Calculations on Zn6SeS5 (P-62m) with HSE06 yield a calculated bandgap energy of 1.29 eV.
Calculations on KNaSiF6 (P312) with PBEsol yield a formation energy of -3.15 eV/atom.
With optB88-vdW, we obtain for NbSnPtS6 (P3m1) a volume per atom of 20.7 A^3/atom.
With r2SCANh, we obtain for ordered CaS0.5Se0.5 (R-3m) a calculated bandgap energy of 3.18 eV.
Calculations on Ba2AuSb (Amm2) with r2SCAN yield a D_calc of 6.631 g/cm^3, an average nearest-neighbor distance ⟨dNN⟩ of 3.384 Å, a lattice constant a of 5.027 Å, a lattice constant b of 4.682 Å, a unit-cell edge length c of 12.63 Å and a minimum distance from Au to any other atom of 3.293 Å.
Calculations on CdP2 (I4122) with r2SCAN yield a minimum optical phonon frequency ω_min at the Γ point (imaginary modes negative) of 65.85 cm⁻¹, a mean κ_lat (T = 300 K) of 5.498 W m⁻¹ K⁻¹, a lattice thermal conductivity perpendicular to the c axis at 300 K of 4.599 W m⁻¹ K⁻¹, a κL along the c axis at 300 K of 7.295 W m⁻¹ K⁻¹ and an average lattice thermal conductivity of the isotopically pure crystal at 300 K of 5.600 W m⁻¹ K⁻¹. Experiment gives CdP2 (P43212) a thermal conductivity of 15 W/(m K) (single crystal, 300 K).
Calculations on ZnInGaGeN4 (Pm) (on the lattice of ZnInGaSnN4) with PBEsol yield a minimum optical phonon frequency ω_min at the Γ point (imaginary modes negative) of 105.8 cm⁻¹.
Calculations on WMoIrPt (Pmmm) with HISS yield a calculated bandgap energy of 0.00 eV.
Calculations on YSCl (Pmmn) with HSE06+D3 yield a volume per atom of 27.2 A^3/atom.
With HSE06, we obtain for CoB2O4 (C2/c) (remark: not the ground state) a calculated bandgap energy of 3.98 eV.
With r2SCAN, we obtain for YCo2Zn (R3m) (remark: doubtful) a volume per atom of 17.2 A^3/atom.
Calculations on Mg2YN (R-3m) with PET-OMat-S (machine-learned potential) yield a Voigt–Reuss–Hill shear modulus of 27.61 GPa, a Young's modulus (Voigt–Reuss–Hill average) of 70.43 GPa, a C11 of 128.9 GPa, a C12 of 37.38 GPa, a C13 of 16.51 GPa and a C33 of 86.83 GPa.
Calculations on ordered Al1.5In0.5S3 (Cm) (+1% biaxial strain in the (001) plane) with PBEsol yield a strain-induced change in total energy of 1.087 meV/atom and an average of the two in-plane principal stresses (tension taken as positive) of 0.685 GPa.
Calculations on YNaO2 (R-3m) (on the lattice of YCuO2) with PBEsol (remark: without LO-TO splitting) yield a highest optical phonon frequency at Γ of 755 cm⁻¹.
Calculations on ZrSi3C4 (P-4m2) with evGW@r2SCAN yield a calculated bandgap energy of 1.23 eV.
With optPBE-vdW, we obtain for SrCu2S2 (I4/mmm) a calculated bandgap energy of 1.08 eV.
Calculations on PbMgSnHgTe4 (P2/m) with PBEsol yield a volume per atom of 29.5 A^3/atom.
Calculations on Sr2TeBr2 (R-3m) (+0.75% uniaxial strain along [0001]) with HSE06+D3 yield a volume per atom of 37.9 A^3/atom.
With PBEsol, we obtain for ordered Sr0.5Ca0.5 (R-3m) a phonon-limited basal-plane resistivity at 300 K of 27.31 μΩ·cm, a 300 K lattice-scattering resistivity along c of 30.01 μΩ·cm, a total EPC strength λ of 0.257 and an electron mean free path (EMFP) at 300 K of 12.77 nm.
Calculations on HfRhCuSi2 (F222) with r2SCAN yield a volume per atom of 14.5 A^3/atom.
Calculations on Li2TeF6 (P-31m) with DD-RSH-CAM yield a calculated bandgap energy of 7.76 eV.
With PBEsol, we obtain for In5P4Sb (Imm2) a Voigt–Reuss–Hill shear modulus of 29.14 GPa, a Young's modulus (Voigt–Reuss–Hill average) of 75.29 GPa, a Voigt-Reuss-Hill Poisson ratio ν_VRH of 0.292, an empirically predicted hardness HV of 4.401 GPa, a vL (polycrystal) of 4.434 km s⁻¹ and a polycrystalline shear wave velocity of 2.405 km s⁻¹.
Calculations on Ge2As2Te5 (P-3m1) (-2.25% uniaxial strain along [11-20]) with LDA yield a volume per atom of 26.2 A^3/atom.
With PBEsol, we obtain for Fr2KYBr6 (Fm-3m) a formation energy of -1.97 eV/atom.